{"compound": "Ag5AuCd4", "space_group": "P-1", "method": "r²SCAN", "density [g/cm³]": 10.69, "energy above competing phases [meV/atom]": 12, "cohesive energy [eV/atom]": 2.29, "states at Fermi level [per eV per atom]": 0.27}
{"compound": "Tm3B5O12", "space_group": "Pmna", "method": "r²SCAN, from the elastic constants", "longitudinal sound speed of a polycrystal [km/s]": 7.41, "shear sound speed of a polycrystal [km/s]": 4.25, "Debye temperature from the elastic constants [K]": 672}
{"compound": "tetragonal Hf3Sb", "space_group": "I-4", "method": "r²SCAN", "magnetic moment [μB/atom]": 0.00}
{"compound": "triclinic BaSbSe2F", "space_group": "P-1", "method": "r²SCAN+rVV10", "bulk modulus [GPa]": 27}
{"compound": "tetragonal AgZn2InS4", "space_group": "I-42m", "system": "bands: hse06, direction: fastest, kelvin: 300, field: 100, length: 50, mass: 0.18, screening: 0.062", "method": "ensemble Monte Carlo (on r²SCAN's valleys corrected by HSE06, with an input set by hand)", "remark": "with an input chosen by hand", "mean velocity of electrons over their first 50 nm at 100 kV/cm [10⁷ cm/s]": 2.13, "electron mobility along the field by Monte Carlo [cm²/(V s)]": 480}
{"compound": "orthorhombic Sc2HgN", "space_group": "Cmcm", "method": "r²SCAN", "density [g/cm³]": 7.75, "energy above competing phases [meV/atom]": 50, "cohesive energy [eV/atom]": 4.61, "states at Fermi level [per eV per atom]": 0.48}
{"compound": "TaRu5", "space_group": "P-62m", "method": "r²SCAN", "shear modulus [GPa]": 155, "Young's modulus [GPa]": 397}
{"compound": "TlSe-type thallium indium sulfide", "method": "r²SCAN+rVV10", "magnetic moment [μB/atom]": 0.00}
{"compound": "monoclinic AgAlSeS", "space_group": "Cc", "method": "HSE06", "calculated least direct gap [eV]": 2.72}
{"compound": "hexagonal manganese monoantimonide(11-23) slab", "method": "r²SCAN", "work function [eV]": 4.40}
{"compound": "cubic Y3In2Ga3O12", "space_group": "Ia-3d", "method": "r²SCANh", "calculated band gap [eV]": 4.43, "measured": "Y3In2Ga3O12 (Ia-3d): band gap 4.96 eV (powder, Cr3+-doped phosphor host)"}
{"compound": "orthorhombic Sr2Cd6In(001) slab", "space_group": "Cmcm", "method": "r²SCAN", "surface energy [J/m2]": 0.55}
{"compound": "rhombohedral ordered PbTe0.5Se0.5", "space_group": "R-3m", "system": "element: Te", "method": "PBEsol, harmonic", "root-mean-square displacement of Te along one axis at 298 K by PBEsol [Å]": 0.108}
{"compound": "SrGa4Se7", "space_group": "Pmn21", "method": "r²SCAN's bands fitted to HSE06's (with spin-orbit coupling)", "band gap of the bands used, in HSE06 with spin-orbit coupling [eV]": 2.70}
{"compound": "rhombohedral C3A", "space_group": "R-3c", "method": "HSE06", "magnetic moment [μB/atom]": 0.00}
{"compound": "tetragonal vanadia", "space_group": "P4/n", "method": "HSEsol", "calculated band gap [eV]": 2.48, "measured": "V2O5 (Pmmn): optical gap 2.31 eV (powder, diffuse reflectance)"}